vanadium niobium sulfide (VNbS₄) [Cmmm], (010) surface, slab thickness = 8.3 Å
functional: vdW-DF-cx
work function: 5.36 eV

scandium indium gallium nitride (Sc₂In₂GaN₅) [R3m], neutral Ga_In center (site 2 of 2), supercell size: 30 atoms
functional: GGA-PBEsol
average outward displacement of the defect's nearest neighbors: -0.097 Å
largest atomic shift in the host crystal: 0.106 Å

HfNF [Pmn2₁]
functional: GGA-PBE
mh* (harmonic average over directions): 0.885 m_0
VRH shear modulus G: 56.78 GPa
polycrystalline Young's modulus (Hill): 148.2 GPa
Poisson's ratio (Hill): 0.305
longitudinal wave velocity of the polycrystalline aggregate: 4.924 km s⁻¹

aluminum nitride (AlN), (101̄0) surface, slab thickness = 13.5 Å
functional: vdW-DF-cx
electron affinity χ: 2.89 eV
experiment: AlN (P63mc): electron affinity = 1.9 eV

wurtzite ZnS [P63mc]
functional: GLLB-SC
calculated E_gap: 3.73 eV
experiment: band gap = 3.91 eV (2H, 2 K, gap at Gamma)

zirconium titanium oxide (ZrTiO₄) [I4̄m2], (100) surface, slab thickness = 5.8 Å
functional: GGA-PBE
calculated E_gap: 2.67 eV
experiment: bulk ZrTiO4 (alloy, Pbcn): band gap = 3.65 eV (diffuse reflectance at room temperature)

TiCo6Si3Ge3 [P3m1]
functional: GGA-PBEsol
atomic volume: 11.9 A^3/atom

Sc2InN3 [P21/m], (100) surface, 11.1 Å film
functional: GGA-PBEsol
work function: 5.23 eV

tin germanide (SnGe) [Pmma], (001) surface, film thickness: 18.8 Å, termination: H
functional: PBE+D3(BJ)
work function: 4.49 eV

InGaP2 [R3m], Ge substituting for P (next to 1 Ga and 3 In), 6.25% Ge
functional: r2SCAN+D3(BJ)
remark: doubtful: the moment doesn't fit the electron count, so bands are partly filled on this k-mesh
total spin moment ms of the cell: 0.556 μB
largest atomic spin magnetic moment: 0.125 μB

tantalum oxide (Ta₂O₅) [Pmmn], (010) surface, slab thickness = 19.5 Å
functional: GGA-PBE
electron affinity χ: 4.56 eV
experiment: Ta2O5 (phase not stated): electron affinity = 3.3 eV

Ta-Ti-Ru compound TaTiRu₂, film, in (110) orientation,, ca. 9 Å thick, outermost ruthenium exchanged for aluminum
functional: GGA-PBE
average nearest-neighbor distance ⟨dNN⟩: 2.678 Å
geometric thickness (center to center of the outermost atoms): 7.416 Å
nearest-neighbor distance between a substituted site and the rest of the film: 2.736 Å

SnGe₂S₅Se, freestanding sheet
functional: GGA-PBE
remark: doubtful
VBM depth below vacuum: 6.46 eV

NbW₃S₇Se [P3m1], neutral V_S center (site 5 of 7), supercell size: 36 atoms
functional: GGA-PBE
density of states within about 0.4 eV of the Fermi energy: 0.212 states/eV per atom

tungsten molybdenum silicide (W₂MoSi₆) [C222], (001) surface, slab thickness = 19.8 Å
functional: GGA-PBE
work function: 4.25 eV

In2PAs [R-3m]
functional: DFT-LDA
density of states within about 0.2 eV of the Fermi energy: 0.527 states/eV per atom
average band velocity magnitude at EF: 7.435 10⁵ m/s

Ruddlesden–Popper Sr3Ti2O7 [I4/mmm], neutral Sr vacancy (12-fold site), 24-atom cell
functional: GGA-PBE
remark: doubtful: the moment doesn't fit the electron count, so bands are partly filled on this k-mesh
calculated width of the largest electronic gap close to EF: 1.794 eV
calculated gap between the highest occupied and lowest unoccupied levels: 0.000 eV
experiment: undoped Sr3Ti2O7 (layered perovskite, I4/mmm): band gap = 3.2 eV

3C-SiC, (110) surface, film thickness: 6.2 Å, termination: H
functional: GGA-PBEsol
slab thickness between the outermost non-H nuclei: 4.597 Å
minimum interatomic distance excluding H atoms: 1.868 Å

scandium germanide (ScGe) [Cmcm], (001) surface, slab thickness = 5.6 Å
functional: PET-OMat-S (machine-learned potential)
γ_surf: 1.20 J/m2

Bi2Sb4Se2Te7 [C2/m], sheet, 1 layer
functional: PET-OMat-S+D3(BJ) (machine-learned potential)
heat of formation: -0.13 eV atom⁻¹

scheelite-type AgO₄I
functional: GGA-PBE
calculated E_gap: 0.00 eV
experiment: band gap = 1.69 eV (direct)

GeSi₃O₈ [Immm]
functional: r²SCAN
remark: doubtful: it includes the strain energy of another functional's geometry
heat of formation: -2.62 eV atom⁻¹

CuZn [R-3m], (11-20) surface, 6.5 Å film
functional: MACE-MPA-0 (machine-learned potential)
γ_surf: 1.13 J/m2

TiIrO4 [Cmmm]
functional: GGA-PBEsol
density of states within about 0.4 eV of the Fermi energy: 0.381 states/eV per atom

orthorhombic GeS [Pnma], sheet, 3 layers
functional: GGA-PBE
remark: doubtful
average electron effective mass: 0.49 m_0

GeTiO3 [R-3], sheet, 1 layer
functional: rSCAN
VBM depth below vacuum: 6.08 eV

cuprite (Cu₂O), (111) surface, slab thickness = 12.4 Å
functional: GGA-PBEsol
electron affinity χ: 4.42 eV
experiment: Cu2O (cuprite, Pn-3m): electron affinity = 3.3 eV (approximate)

quartz (SiO₂) [P3₁21], (0001) surface, slab thickness = 7.3 Å
functional: GGA-PBEsol
electron affinity χ: 4.92 eV
experiment: SiO2 (amorphous): electron affinity = 0.9 eV (298 K)

PbSi₅C₆ [P31m], (101̄0) surface, slab thickness = 14.4 Å
functional: DFT-LDA
calculated E_gap: 1.54 eV

Li-Au-Sn compound LiAuSn [P6₃/mmc], Cd_Au center, dopant: Cd, 25%
functional: GGA-PBE
remark: doubtful
lattice parameter a: 4.764 Å
lattice parameter c: 6.302 Å

tetragonal WO3 [P4/ncc]
functional: PET-MAD-S 1.6 (machine-learned potential)
atomic volume: 13.6 A^3/atom
experiment: volume = 13.74 Å³/atom (diffraction)

Zr6CN5 [P2/m], neutral Zr vacancy (site 3 of 4), 24-atom cell
functional: GGA-PBEsol
average outward displacement of the defect's nearest neighbors: 0.080 Å
largest atomic shift in the host crystal: 0.103 Å